Calculated properties

In$_5$GaP$_6$ (indium gallium phosphide) [P$\bar{4}$m2, no. 115] / PET-MAD-S 1.6 (machine-learned potential) / shear modulus (Hill average) 33.13 GPa / Young's modulus (Hill average) 85.21 GPa / elastic constant C11 117.5 GPa / elastic constant C12 28.17 GPa / elastic constant C13 52.42 GPa / elastic constant C33 96.42 GPa
MgAg$_2$SiTe$_4$ [I$\bar{4}$2m, no. 121], -2% biaxial strain in the (100) plane / HSE / volume 30.9 Å³ per atom
rocksalt barium oxide [Fm$\bar{3}$m, no. 225] / WC / calculated smallest direct gap 1.875 eV; vs observed: smallest direct gap = 3.98 eV (NaCl type, single crystal, 2 K, direct gap at X point)
aluminum vanadate [C2/m, no. 12] / r²SCAN (remark: without LO-TO splitting) / highest zone-center phonon 982 cm⁻¹
intermetallic Ti$_2$RuCu [Fm$\bar{3}$m, no. 225] / GGA-PBEsol (remark: without LO-TO splitting) / highest zone-center phonon 257 cm⁻¹
Ca5AsP7 [Cm] / r²SCAN / volume 22.8 Å³ per atom
intermetallic VPd$_2$Ag [P4/mmm, no. 123] / GGA-PBEsol / volume 14.6 Å³ per atom
zinc thioaluminate [P$\bar{4}$2m, no. 111] / HSE06+BSE / refractive index at 589 nm with excitons 2.410
In$_3$GaP$_3$As [Cm, no. 8], -2.4% biaxial strain in the (001) plane / HSE / lowest optical phonon at the zone centre (negative if imaginary) 48.63 cm⁻¹
β-cristobalite-type germanium dioxide [I$\bar{4}$2d, no. 122], +1% biaxial strain in the (001) plane / evGW@r2SCAN / calculated smallest direct gap 8.150 eV; vs observed: unstrained GeO2 (rutile, P42/mnm): band gap = 4.6 eV
intermetallic Mg$_6$Pd$_2$Ga [P$\bar{3}$m1, no. 164] / TM / formation energy -0.31 eV per atom
Ga2Te4S [C2/m] / HSE06+D3(BJ) / calculated band gap 0.52 eV
intermetallic TaVPd$_2$Al$_2$ [P$\bar{4}$m2, no. 115] / vdW-DF-C09 / volume 17.3 Å³ per atom
Cs$_4$Sn$_3$PbSb$_4$ (cesium tin lead antimonide) [P3m1, no. 156], -2.4% biaxial strain in the (10-10) plane / evGW@r2SCAN / calculated smallest direct gap 0.395 eV
intermetallic AgLuZn [P$\bar{6}$2m, no. 189] / SevenNet-l3i5 (machine-learned potential) (remark: doubtful: it relaxed to a cell whose proportions differ from the given one's by over 8%) / elastic constant C44 26.97 GPa / Poisson's ratio (Hill average) 0.380 / longitudinal speed of sound in a polycrystal 3.289 km/s / transverse speed of sound in a polycrystal 1.446 km/s / elastic Debye temperature 178.7 K
intermetallic MgMoRh$_2$ [P4/mmm, no. 123] / PBEsol+DMFT / largest lasting moment of a d shell in the paramagnet 0.137 μB / largest instantaneous moment of a d shell 1.793 μB / mass enhancement of the quasiparticles 1.136
LaAuAs (lanthanum gold arsenide) [P3m1, no. 156] / r²SCAN / resistivity times mean free path, ρλ (in the basal plane) 22.54 10⁻¹⁶ Ω m² / resistivity times mean free path, ρλ (along c) 16.85 10⁻¹⁶ Ω m²
Al$_2$In$_2$PAsSb$_2$ [Fmm2, no. 42], +1% uniaxial strain along [100] / GGA-PBEsol (remark: without LO-TO splitting) / highest zone-center phonon 356 cm⁻¹
lithium orthovanadate [I$\bar{4}$2m, no. 121] / r²SCAN / lowest optical phonon at the zone centre (negative if imaginary) 246.6 cm⁻¹ / mean electronic relative permittivity 3.081 / long-wavelength refractive index (mean over directions) 1.755 / birefringence (extraordinary less ordinary index) -0.003
intermetallic CaLa$_2$Ir [R3m, no. 160] / GGA-PBEsol / bulk modulus 26 GPa
Rb$_2$AcYTe$_3$S [Pm, no. 6] / HSE / calculated band gap 2.28 eV
InAl$_4$Sb$_5$ (indium aluminum antimonide) [Imm2, no. 44] / r²SCAN / density 4.527 g/cm³ / mean distance to the nearest neighbour 2.685 Å / lattice constant a 4.420 Å / lattice constant b 22.10 Å / lattice constant c 6.246 Å / mean distance from the Sb site to its 4 nearest neighbours 2.707 Å
MgZrCuZn [F-43m] / PET-MAD-S 1.6 (machine-learned potential) / bulk modulus 96 GPa
KO$_3$Cl phase II / RS-DDH / calculated smallest direct gap 8.950 eV; vs observed: KO3Cl (P21/m): band gap = 8.0 eV (reflection and photoemission yield spectra)